Computed values

rev-vdW-DF2 predicts that Ti<sub>3</sub>CN<sub>2</sub>(010) surface [Cmmm] (6.4 Å film) has a work function of 3.68 eV.
PBE+D3(BJ) predicts that Al<sub>2</sub>SeS [R3m] has a calculated widest gap near the Fermi level of 1.273 eV and a calculated gap between filled and empty levels of 1.273 eV.
GGA-PBE predicts that neutral v<sub>N</sub> (site 2 of 8) in HfSi<sub>2</sub>N<sub>4</sub> [Pm] (28-atom cell) (remark: doubtful: the moment doesn't fit the electron count, so bands are partly filled on this k-mesh) has a net spin moment of the cell of 0.875 μB and a largest spin moment on one atom of 0.198 μB.
GGA-PBEsol predicts that TiTaSi4 [F222] has an energy of formation of -0.63 eV per atom.
DFT-LDA predicts that CuSnO2 [P4mm] has a density of states within about 0.2 eV of the Fermi level of 0.452 states/eV per atom and a mean Fermi velocity of 3.195 10⁵ m/s.
r²SCAN gives NbYO<sub>4</sub>(010) surface [Imm2] (13.2 Å film) an ionization potential of 6.89 eV.
DFT-LDA gives EuGe2-type CaSi<sub>2</sub>(11-20) surface [P-3m1] (15.5 Å film) (remark: doubtful: it includes the strain energy of another functional's geometry) a surface energy of 0.97 J/m².
GGA-PBE gives L12 Rh<sub>3</sub>Hf(111) surface (4.5 Å film) a work function of 4.56 eV.
r²SCAN gives CdH<sub>2</sub> [Fm-3m] a lattice constant a of 5.056 Å, a density of 5.881 g/cm³, a mean distance to the nearest neighbour of 2.189 Å and a shortest distance between two atoms of 2.189 Å.
DFT-LDA predicts that a sheet of Nb2CS2 has a work function of 5.82 eV.
GGA-PBEsol predicts that neutral W<sub>Hf</sub> in WHfO<sub>5</sub> [Pmma] (28-atom cell) has a mean outward shift of the defect site's first shell of neighbours of -0.118 Å and a largest shift of a host atom of 0.168 Å.
PBE+D3 predicts that B1 RbF(001) surface (17.2 Å film) has a calculated band gap of 4.87 eV. Experimentally, bulk RbF (NaCl structure, Fm-3m) has a band gap of 10.3 eV.
HSE gives a neutral Si vacancy in willemite-II Si3N4 [I-43d] (28-atom cell) a calculated widest gap near the Fermi level of 3.058 eV, a calculated gap between filled and empty levels of 1.461 eV, a net spin moment of the cell of 4 μB and a largest spin moment on one atom of 0.526 μB. When undoped Si3N4 (amorphous) is measured, the band gap is 5.0 eV (stoichiometric).
GGA-PBEsol predicts that neutral v<sub>Fe</sub> (site 1 of 2) in Ni<sub>3</sub>Pt<sub>3</sub>Fe<sub>2</sub> [Pmm2] (32-atom cell, from the pure elements) has a defect formation energy of 1.57 eV.
PET-OMAD-S (machine-learned potential) gives Ga<sub>2</sub>InAs<sub>2</sub>Sb [P3m1] (remark: without LO-TO splitting) a top optical phonon of 243 cm⁻¹.
GGA-PBE predicts that Ga<sub>Si</sub> (site 4 of 5) in Sn<sub>3</sub>Si<sub>5</sub> [P3m1] (1 in 20) has a density of states within about 0.4 eV of the Fermi level of 0.179 states/eV per atom.
GGA-PBEsol gives Sn<sub>4</sub>Pb<sub>4</sub>S<sub>4</sub>Te<sub>3</sub>Se [R3m] an energy of mixing from PbSnSSe and PbSnSTe in the R3m structure of 6.875 meV/atom.
r²SCAN gives CoTiSi<sub>4</sub>(010) surface [Amm2] (5.2 Å film) a density of states within about 0.2 eV of the Fermi level of 0.442 states/eV per atom.
GGA-PBE predicts that GeSnO<sub>4</sub> [P2<sub>1</sub>/c] has a mean distance from Sn to its 6 nearest neighbours of 2.074 Å.
GGA-PBEsol predicts that Y<sub>2</sub>O<sub>3</sub>(0001) surface [R-3c] (12.5 Å film) has an electron affinity of 1.09 eV. Experiment gives Y2O3 (Ia-3) an electron affinity of 1.84 eV.
GGA-PBEsol predicts that weberite-type AlNiNa<sub>2</sub>F<sub>7</sub> has a net moment of 0.18 μB per atom. Experiment gives it a saturation moment per atom of 0.00755 μB (spontaneous moment, extrapolated to 0 K, magnetisation).
GGA-PBE gives MgCu2O3 [Pmmn] a volume of 10.5 Å³ per atom. As measured, it has a volume of 9.94 Å³/atom (diffraction).
AM05 gives Li6La2C2SeS [Cm] (remark: doubtful: it includes the strain energy of another functional's geometry) an energy of mixing from Li3LaCS and Li3LaCSe in the P3m1 structure of 2.762 meV/atom.
SevenNet-l3i5 (machine-learned potential) gives In<sub>5</sub>PAs<sub>4</sub> [R3m] (remark: without LO-TO splitting) a top optical phonon of 311 cm⁻¹.